DFT results

## TiV2I6 (P-31m)
r2SCAN+U+rVV10 results
heat of formation: -0.86 eV/atom

## monoclinic RbCr2F6 (No. 10)
r2SCAN+U results
crystallographic density D_x: 3.83 g/cm^3
decomposition energy (negative if stable): 57 meV/atom

## cubic ordered Cs0.5K0.5PaSe3 (No. 225)
r2SCAN+rVV10 results
heat of formation: -1.59 eV/atom

## tetragonal Tl2HgF6 (No. 123)
the learned potential PET-MAD, at its own relaxed structure and not DFT's results
equilibrium volume V_0 from a machine-learned potential: 19.56 Å³ per atom
formation energy predicted by a machine-learning potential: -1.770 eV/atom
machine-learning force field (MLFF) energy above rival phases: 59 meV/atom

## monoclinic CaNiC2 (No. 9)
DFT (PBE) results
crystallographic density D_x: 4.01 g/cm^3
decomposition energy (negative if stable): -37 meV/atom
cohesive energy of the solid: 5.78 eV/atom

## trigonal CsCu3Te2 (No. 164)
r2SCAN+rVV10 results
volume: 33.0 Å³ per atom

## tetragonal CsMgBi (No. 129)
r2SCAN+rVV10 results
calculated direct gap E_g^dir: 1.10 eV

## hexagonal LuIr3B2 (No. 191)
DFT (r2SCAN) results
bulk modulus: 271 GPa

## trigonal BaAlSnH (No. 156)
hybrid DFT (HSE06) results
calculated bandgap: 1.07 eV

## LuOF (R-3m)
HSE06+D3 results
volume: 12.2 Å³ per atom

## triclinic Si2I5 (No. 2)
r2SCAN+D4 results
crystallographic density D_x: 3.96 g/cm^3
decomposition energy (negative if stable): 14 meV/atom

## Li2Fe3SbO8 (Cc)
r2SCAN+U results
remark: the magnetic order is undecided
magnetization M: 0.36 μB per atom

## hexagonal manganese hexafluorozirconate (No. 194)
DFT (r2SCAN) results
heat of formation: -3.58 eV/atom

## CsBi2BS5 (C2/m), no spin
r2SCAN+rVV10 results
calculated bandgap: 1.15 eV

## monoclinic FeHPO4 (No. 4)
r2SCAN+U+rVV10 results
volume: 10.2 Å³ per atom

## hexagonal WTc2C3 (No. 189)
DFT (r2SCAN) results
shear modulus: 262 GPa
tensile modulus: 644 GPa

## monoclinic Li5Ta3S10 (No. 12), no spin
DFT (r2SCAN) results
heat of formation: -1.27 eV/atom

## hexagonal ThU2Se3S3 (No. 189)
DFT (r2SCAN) results
magnetization M: 0.00 μB per atom

## HfMnSi (Pnma)
DFT (r2SCAN) results
crystallographic density D_x: 9.26 g/cm^3
decomposition energy (negative if stable): -89 meV/atom
cohesive energy of the solid: 5.48 eV/atom
density of states at the Fermi level: 0.24 per eV per atom

## orthorhombic ZrFe2P2 (No. 62)
DFT (r2SCAN) results
shear modulus: 148 GPa
tensile modulus: 363 GPa

## tetragonal CaNi12 (No. 139)
DFT (r2SCAN) results
magnetization M: 0.61 μB per atom

## tetragonal CaMoF6 (No. 128)
r2SCAN+U results
heat of formation: -3.31 eV/atom

## hexagonal BaAuIn (No. 189)
DFT (PBE) results
volume: 30.1 Å³ per atom

## beta-thallium
DFT (r2SCAN) results
magnetization M: 0.00 μB per atom

## tetragonal CaOsSn4 (No. 140)
DFT (r2SCAN) results
crystallographic density D_x: 8.06 g/cm^3
decomposition energy (negative if stable): 79 meV/atom
cohesive energy of the solid: 4.07 eV/atom
density of states at the Fermi level: 0.16 per eV per atom

## tetragonal BeB2O4 (No. 122)
DFT (r2SCAN) results
shear modulus: 203 GPa
tensile modulus: 494 GPa

## rhombohedral MgInF3 (No. 148)
DD-r2SCANH with spin-orbit coupling results
minimum direct energy gap less the fundamental gap with the dielectric-dependent hybrid DD-r²SCANH: 1.92 eV

## monoclinic lithium metagermanate (No. 15)
DFT (r2SCAN) results
calculated bandgap: 3.86 eV
experiment: Li2GeO3 (Cmc21): optical gap 6.0 eV

## C15 CaRh2, element: H
DFT (r2SCAN) results
avg. E_bind of interstitial H: 0.38 eV/atom
volumetric swelling on hydrogen uptake: 29.2 %
moles of H atoms taken up per mole of host formula units: 4
energy of the H-filled structure relative to competing phases: 68 meV/atom
volume increment on hydrogen uptake, ΔV/N_H: 3.8 Å3

## rhombohedral Al3RhO6 (No. 148)
DFT (r2SCAN) results
calculated bandgap: 2.83 eV

## hexagonal Ta2V3Be (No. 194)
DFT (r2SCAN) results
volume: 14.1 Å³ per atom

## CaSiN2 (I-42d)
hybrid DFT (HSE06) results
calculated direct gap E_g^dir: 5.56 eV
crystallographic density D_x: 3.33 g/cm^3
experiment: CaSiN2 (orthorhombic, Pbca): optical gap 4.16 eV (approximate value, diffuse reflection spectrum)